Measurements on Pt3Tm (Pm-3m) find a formation enthalpy of -364 kJ/mol, or -0.944 eV per atom (give or take 0.022, by direct synthesis calorimetry). Within r²SCAN, Pt$_{3}$Tm in #221 is found to have an energy of formation of -1.16 eV/atom.
Ba$_{4}$Li$_{3}$P$_{2}$Si in #6 was studied in r²SCAN, where its energy of formation equals -0.76 eV/atom.
In the lab, Nb5Si3 (I4/mcm) shows a formation enthalpy of -108 kcal/mol (298 K). Within r²SCAN, gamma-pentaniobium trisilicide is found to have an energy of formation of -0.63 eV/atom.
Pb2CdO2Cl2 in C2/m was studied in r²SCAN+rVV10, where its energy of formation equals -1.43 eV/atom.